Experimentally, MgSiO3 (Pbca) has a highest zone-centre phonon of 1152 cm⁻¹ (60 K, polarised infrared reflectance). Within r2SCAN meta-GGA, orthoenstatite MgSiO3 (remark: without LO-TO splitting) is found to have a highest zone-center phonon frequency of 1151 cm-1.

Within PET-OMAD-S (machine-learned potential), triclinic AgBiSiSe4 (P1, triclinic) is found to have a bulk modulus of 24 GPa.

BeCd3S4 (I-42m) was studied in DFT-LDA, where its mean electron effective mass equals 0.16 m_e.

RbCrS2 (C2/c) was studied in r2SCAN meta-GGA, where its hole mass (harmonic mean over directions) equals 2.429 m_e and its largest spin moment on one atom equals 2.415 μB.

Within MACE-MPA-0 (machine-learned potential), orthorhombic MgLaYO4 (Aem2, orthorhombic) is found to have a volume of 13.4 Å³/atom.

tetragonal AgCd2AlSe4 (I-42m, tetragonal) was studied in MS2 (remark: doubtful), where its hole mass (harmonic mean over directions) equals 0.452 m_e.

Within optPBE-vdW, rhombohedral NaRuBiSbO6 (R3, rhombohedral) (biaxial ε_∥ = +1.2%, (0001) plane) is found to have a density of states within about 0.2 eV of the Fermi level of 0.477 states/eV per atom, a spin polarisation near the Fermi level of -99.02 % and a largest spin moment on one atom of 0.790 μB.

Within PBEsol+DMFT, Ta2NiAs (P21/m) is found to have a calculated band gap of 0.00 eV.

Within SG4, trigonal ordered SrAl0.5Ga0.5SnH (P3m1, trigonal) is found to have a mean electron effective mass of 0.25 m_e.

monoclinic SrSbO3 (C2/m, monoclinic) was studied in M11-L, where its mean electron effective mass equals 0.38 m_e.

trigonal Cr2PdTe6 (P-31m, trigonal) (+0.5% uniaxial deformation along [11-20]) was studied in HSE06 hybrid DFT, where its calculated band gap equals 0.00 eV.

monoclinic B3AlN3Sb (Pm, monoclinic) was studied in PET-MAD-S 1.6 (machine-learned potential) (remark: without LO-TO splitting), where its highest zone-center phonon frequency equals 1316 cm-1.

Within SCAN+rVV10, orthorhombic C14H8ClNO2 (P2_12_12_1, orthorhombic) (at 4.5 gigapascals) (remark: doubtful: the cell isn't fully relaxed) is found to have a calculated smallest direct gap of 1.800 eV.

Within DFT (PBEsol), cubic NbFe2 (Fd-3m, cubic) (FM state) is found to have a lattice constant a of 6.682 Å, a density of 9.109 g/cm³ and a mean distance to the nearest neighbour of 2.498 Å.

Within r2SCAN+D3(BJ), C6H9BrN2S2 (C2/c) is found to have a calculated smallest direct gap of 2.559 eV.

Within HSE06 hybrid DFT, InCuTiCl6 (P312) (-1.5% biaxial strain in the (0001) plane) is found to have a lattice constant a of 6.354 Å, a lattice constant c of 7.041 Å, a density of 2.961 g/cm³, a mean distance to the nearest neighbour of 2.457 Å, a shortest distance from Cu to its first shell of neighbours of 2.528 Å and a longest distance from Cu to its first shell of neighbours of 2.528 Å.

monoclinic MnAu6Ag2 (C2/m, monoclinic) (biaxial ε_∥ = -1.2%, (100) plane) was studied in r2SCAN meta-GGA, where its density of states within about 0.2 eV of the Fermi level equals 0.267 states/eV per atom, its spin polarisation near the Fermi level equals 3.91 %, its largest spin moment on one atom equals 4.392 μB, its energy relative to the unstrained cell equals 2.438 meV/atom and its mean in-plane stress, positive in tension equals -1.877 GPa.

LaCoNb2O7Br (P4/mmm) (+1.5% biaxial strain in the (001) plane) was studied in r2SCAN meta-GGA, where its net magnetic moment equals 0.25 μB/atom.

Within DFT (PBEsol), rhombohedral SmCsSe2 (R-3m, rhombohedral) is found to have a longitudinal speed of sound in a polycrystal of 3.103 km/s, a transverse speed of sound in a polycrystal of 1.673 km/s and an elastic Debye temperature of 173.4 K.

orthorhombic PbCO3 (Pmmn, orthorhombic) (at 2 gigapascals) was studied in HSE06 hybrid DFT (remark: doubtful), where its hole mass (harmonic mean over directions) equals 2.575 m_e.

monoclinic IrAgCu2 (P2/m, monoclinic) was studied in r2SCAN meta-GGA, where its density of states within about 0.2 eV of the Fermi level equals 0.679 states/eV per atom and its mean Fermi velocity equals 4.043 10⁵ m/s.

orthorhombic AlIn2N2P (Imm2, orthorhombic) was studied in MS-PBEl, where its formation energy equals -0.22 eV/atom.

VPtS3Se (P3m1) (spins alternating (0001) planes) was studied in r2SCAN+D3(BJ), where its volume equals 19.2 Å³/atom.

Within N12, tetragonal Ta2CoPt2CuAl2 (P-4m2, tetragonal) is found to have a net magnetic moment of 0.13 μB/atom.